r2SCAN+D3(BJ)-ATM gives BiSeCl [Cmc2₁] a volume per atom of 30 Å³ per atom.
HSEsol gives antiperovskite Gd₃AlC ((001) biaxial strain, ε = -3.6%) a volume per atom of 22 Å³ per atom.
PBEsol gives ScAlN2 [P-4m2] a volume per atom of 12 Å³ per atom.
PBEsol predicts that Ti5Cu [Cmmm] has a volume per atom of 16 Å³ per atom.
HISS predicts that Rb₂Zn₂OSe₂ [C2/m] has a volume per atom of 24 Å³ per atom.
HSE06 gives Fr₂ZnF₅ [P4/mmm] (+2% uniaxial strain parallel to [110]) a volume per atom of 23 Å³ per atom.
HISS gives W2SeSO8 [Cm] a volume per atom of 13 Å³ per atom.
HSE06 gives Zn3CdSn8 [Pm-3m] a volume per atom of 26 Å³ per atom.
r2SCAN+rVV10 predicts that CdI2-type NiO₂ has a volume per atom of 10 Å³ per atom.
HSE06 predicts that La₂Cu₂In [Immm] has a volume per atom of 24 Å³ per atom. Experimentally, La2Cu2In (P4/mbm) has a volume of 24.39 Å³/atom (diffraction).
LDA gives Sc3Al [Pm-3m] a volume per atom of 20 Å³ per atom.
MACE-MPA-0 (machine-learned potential) gives GaAl3N4 [P3m1] a volume per atom of 11 Å³ per atom.